First-principles data

rhombohedral ordered Cd0.75Zn0.25Se (R3m) by Stillinger-Weber (force field) -> lowest Γ-point phonon frequency excluding acoustic modes (imaginary reported as negative) 46.02 1/cm
monoclinic ordered Mo0.25W0.75O3 (Pm) by optB86b-vdW -> calculated minimum direct energy gap 1.107 eV
orthorhombic ScGaAl2N4 (Cmmm), +0.75% uniaxial strain along [100] by r²SCAN (remark: without LO-TO splitting) -> ω_max(Γ) 758 1/cm
hexagonal Sc4GaC2Sb (P-6m2), on the lattice of Sc4SnC2Sb by r2SCAN+D3(BJ)-ATM+SOC -> DOS within ~0.2 eV of EF 0.274 states/eV per atom
tetragonal NbCoIrSi2 (I-4m2) by GGA-PBEsol (remark: without LO-TO splitting) -> ω_max(Γ) 585 1/cm
2H-TaS2, +3% uniaxial strain along [1-100], other dimensions held by rVV10 (remark: without LO-TO splitting) -> ω_max(Γ) 379 1/cm; vs experiment: unstrained TaS2 (2H, P63/mmc): highest zone-centre phonon = 400 cm⁻¹ (Raman spectroscopy)
In6N2AsPSb2 (Cm) by MS1 -> formation energy 0.17 eV atom⁻¹
Ga2S2Te (I41md), +0.75% biaxial strain in the (110) plane by MS2 -> calculated minimum direct energy gap 2.537 eV
Ca2CdZn3Te6 (P3m1) by PET-OMat-S (machine-learned potential) -> formation energy -0.74 eV atom⁻¹
trigonal AlBiCl6 (P312) by vdW-DF -> cell volume per atom 28.1 Å³ per atom; vs experiment: AlBiCl6 (P21/c): volume = 29.79 Å³/atom (diffraction)
rhombohedral PbBi2TiO6 (R3), on the lattice of PbBi2ZrO6 by HSE -> calculated minimum direct energy gap 3.579 eV
tetragonal BaNbRhAs2 (I-4m2) by GGA-PBEsol (remark: doubtful) -> 300 K lattice-scattering resistivity in the basal plane 102.5 micro-ohm cm, 300 K lattice-scattering resistivity along c 233.9 micro-ohm cm, electron-phonon coupling constant λ 0.412, electron mean free path λ (300 K) 2.992 nm
trigonal Lu5YO9 (P3m1) by GGA-PBEsol -> cell volume per atom 12.6 Å³ per atom
orthorhombic AgTlTe (Pnma), +1.6% biaxial strain in the (001) plane by r²SCAN -> lowest Γ-point phonon frequency excluding acoustic modes (imaginary reported as negative) 19.40 1/cm
hexagonal NaAcSbH (P-6m2) by r²SCAN (remark: doubtful) -> one-third of the trace of the high-frequency dielectric tensor 9.727, static refractive index n(0) averaged over directions 3.119
tetragonal Cs3TaO8 (I-42m) by WC -> cell volume per atom 18.0 Å³ per atom